[DFT (LDA)] gallium(II) sulfide (R3m): atomic volume = 21 A^3/atom; vs observed: GaS (P63/mmc): volume = 21.57 Å³/atom (diffraction)
[r²SCAN+rVV10] Ni3GaBi (P-6m2) (remark: doubtful: it includes the strain energy of another functional's geometry): enthalpy of formation = 0.1 eV per atom
[DFT-r2SCAN] ordered Ba0.5Ca0.5F2 (P4/mmm): theoretical Eg = 6.8 eV
[PW91] GeSi2O6 (C222), at 9 GPa: conduction-band effective mass = 0.57 mₑ
[DFT-PBEsol] rock-salt cesium iodide, -3% biaxial strain in the (001) plane (remark: without LO-TO splitting): maximum zone-center phonon frequency (no LO-TO splitting) = 78 cm⁻¹; vs observed: unstrained CsI (Pm-3m): highest zone-centre phonon = 63.71 cm⁻¹ (measured phonon dispersion)
[r²SCAN+SOC] NbN (Fm-3m) (remark: doubtful): electronic DOS in a window of about ±0.2 eV centered on the Fermi energy = 0.434 states/eV per atom
[DFT (LDA)] Ni3Sb (Pm-3m): electronic DOS in a window of about ±0.2 eV centered on the Fermi energy = 0.918 states/eV per atom, Fermi-surface average of vF = 2.584 10⁵ m/s
[DFT-HSE06] ordered Cd0.75Hg0.25S0.5Se0.5 (P3m1): theoretical Eg = 0.9 eV
[rev-vdW-DF2] Ga2AlB3N6 (R3), at 6 GPa (remark: doubtful: the result may have an error that comes from the set-up or the analysis): hole effective mass (harmonic mean over directions) = 0.930 mₑ
[DFT-PBEsol] wurtzite indium arsenide, +1% biaxial strain in the (0001) plane: atomic volume = 28 A^3/atom; vs observed: unstrained InAs (F-43m): volume = 27.79 Å³/atom (diffraction)
[MACE-MPA-0 (machine-learned potential)] TiTaGe2Si2 (F222) (remark: without LO-TO splitting): maximum zone-center phonon frequency (no LO-TO splitting) = 367 cm⁻¹
[DFT-PBE] LaScTa2O8 (Cm) (remark: doubtful: it includes the strain energy of another functional's geometry): enthalpy of formation = -3.2 eV per atom
[DFT (LDA)] ordered Mg0.5Cd0.25Zn0.25O (P3m1): atomic volume = 12 A^3/atom
[BLYP] α-tin (Fd-3m) (remark: doubtful): electronic DOS in a window of about ±0.2 eV centered on the Fermi energy = 0.127 states/eV per atom
[PET-OMAD-S (machine-learned potential)] ZrTaTi2Si4 (Pmmm), -3.6% biaxial strain in the (100) plane: atomic volume = 15 A^3/atom
[DFT-PBE] trigonal tellurium (P3121), -2% biaxial strain in the (0001) plane: length of lattice vector a = 4.420 Å, c-axis length = 6.037 Å, D_calc = 6.222 g/cc, average nearest-neighbor distance = 2.907 Å, shortest Te nearest-neighbour distance = 2.907 Å, largest Te–ligand distance in the first coordination shell = 3.454 Å; vs observed: unstrained Te (A8, P3121): a = 4.456, c = 5.927 Å (298 K); unstrained Te (hexagonal (trigonal symmetry), P3121): density = 6.24 g/cm³ (298 K)